Computed values

Calculations on the (10-11) surface of Ca2Ti3O8 (space group R-3m) with DFT-r2SCAN yield a surface energy of 1.0 J/m2.
With r2SCAN+rVV10, we obtain for rhombohedral Bi₃SnNa (space group R3m) (remark: with spin-orbit coupling) an energy above competing phases of 42 meV/atom.
With DFT-HSE06, we obtain for orthorhombic Al₄AgK₃O₈ (space group P2₁2₁2₁) a computed band gap of 4.4 eV.
Calculations on trigonal Ge₂Te₃ (space group P-31m) with r2SCAN+rVV10 yield a volume of 29 Å³/atom.
With DFT-r2SCAN, we obtain for orthorhombic Cr₂PN₃ (space group Cmc2₁) a density of 4.70 g/cm³, an energy above competing phases of 197 meV/atom and a cohesive energy of 4.62 eV/atom.
Calculations on cubic LiTe₃ (space group Im-3m) (wavelength: 633, thickness: 10) with r2SCAN+rVV10 yield a redness a* of -1, a yellowness b* of 4, a chroma C* of 5, a share of sunlight that a flat surface absorbs of 18 %, a transmittance of daylight through a film 10 nm thick of 49 % and a width of the hyperbolic range of photon energy of 0.00 eV.
With DFT-r2SCAN, we obtain for tetragonal Pt₄ZnS₅ (space group I-4m2) a bulk modulus of 126 GPa.
With r2SCAN+rVV10, we obtain for monoclinic ordered Sr₀.₅Ca₀.₅O₂ (space group C2) a shear modulus of 45 GPa and a Young's modulus of 117 GPa.
Calculations on tetragonal Sc₄NiN₄ (space group I4/mmm) with DFT-r2SCAN yield a density of 4.70 g/cm³, an energy above competing phases of 72 meV/atom, a cohesive energy of 6.30 eV/atom and a states at Fermi level of 0.08 per eV per atom.
Calculations on rhombohedral Au₃Pt₉Zr₉Y₃Sb₁₆ (space group R3) with DFT-r2SCAN yield a computed band gap of 0.8 eV.
Calculations on CaFe2O4-type strontium yttrium oxide with r2SCAN+rVV10 yield a shear modulus of 70 GPa and a Young's modulus of 176 GPa. In experiments on it, the shear modulus is 64 GPa (polycrystal, 99% dense, ultrasonic pulse-echo) and the Young's modulus is 162 GPa (CaFe2O4 type, orthorhombic, ceramic, 298 K, about 99% dense, ultrasonic pulse-echo).
Calculations on rhombohedral La₄Ba₃O₉ (space group R3) with r2SCAN, for one domain at 0 K yield a size of the longitudinal piezoelectric coefficient d along c of 8.0 pC/N.
With DFT-HSE06, we obtain for K2B2S5 (space group Aea2) a net moment of 0.0 μB/atom.
Calculations on the (110) surface of CrTiNbO6 (space group P-421m) with r2SCAN+U yield an ionization energy of 6.8 eV.
With DFT-PBEsol, we obtain for rhombohedral ZnCuSe₂ (space group R3m) a bulk modulus of 72 GPa.
Calculations on zircon-type ScPO4 (space group I41/amd) (temperature: 300) with DFT-r2SCAN yield a lattice thermal conductivity along c at 300 K by the Boltzmann equation in r2SCAN of 22.13 W/(m K).
Calculations on tetragonal Al₂MgSiN₄ (space group I-42m) with DFT-HSE06 yield a computed least direct gap of 4.69 eV, a density of 3.22 g/cm³ and an energy above competing phases of 44 meV/atom.
Calculations on monoclinic AuBiPb₃S₅ (space group Cm) (start: r²SCAN, carriers: electrons) with G₀W₀@r2SCAN yield an electron mass by G0W0, in the lightest direction of 0.25 mₑ, an electron mass by G0W0, in the heaviest direction of 1.06 mₑ, an assured density-of-states mass of the electrons by G0W0 of 0.40 mₑ, a complexity factor of the electrons by G0W0 of 1.2 and an assured complexity factor of the electrons by G0W0 of 1.1.
With DFT-r2SCAN, we obtain for triclinic ThAlGa₃BaN₆ (space group P1) an energy above competing phases of 97 meV/atom.
With DFT-r2SCAN, we obtain for trigonal CoReTb (space group P3m1) (remark: 4f moments left out) a largest atomic moment of 1.82 μB, a magnetisation of 0.00 T, a size of the spin polarisation at Fermi level of 0.00 % and a lead of parallel spins over the best other order of -12 meV per magnetic atom.
With DFT-r2SCAN, we obtain for tetragonal Cd₃SiP₂S₂ (space group P-4m2) a volume of 23 Å³/atom.
With r2SCAN+D4, we obtain for rhombohedral As₂Se₃ (arsenic triselenide) (space group R-3m) a bulk modulus of 38 GPa. Measurements on As2Se3 (amorphous) find a bulk modulus of 14 GPa.
Calculations on triclinic Ti₃Mg₂O₈ (space group P-1) with PBE0 yield a volume of 10 Å³/atom.
Calculations on tetragonal BiHgSrNa (space group P4₂/mmc) with r2SCAN+rVV10 yield a shear modulus of 22 GPa and a Young's modulus of 53 GPa.
Calculations on DyHS (space group P63/mmc) with r2SCAN+rVV10 yield an energy of formation of -1.8 eV/atom.
With DFT-r2SCAN, we obtain for the (331) facet of cubic FeLiSi₂ (space group Fm-3m) (treated as non-magnetic) a surface energy of 0.9 J/m2.
Calculations on monoclinic Si₂OS₃ (space group C2) with r2SCAN+D4 yield an energy of formation of -1.2 eV/atom.
With r2SCAN+rVV10, we obtain for the (021) facet of orthorhombic TiCs₂Te₃ (space group Cmcm) a surface energy of 0.3 J/m2.
Calculations on NbTe3 (space group P21/m) with vdW-DF3-opt2 yield a volume of 27 Å³/atom.
With DFT-HSE06, we obtain for orthorhombic PO₂F (phosphenic fluoride) (space group Pna2₁) a volume of 15 Å³/atom.
Calculations on LiSbSe2 (space group Fd-3m) (carriers: both) with HSE06 with spin-orbit coupling where it matters, over all directions yield a mean electron mass of 0.31 m_e.
With r2SCAN+rVV10, we obtain for Cs3NaCuSiAs3 (space group P-6) an energy of formation of -0.5 eV/atom.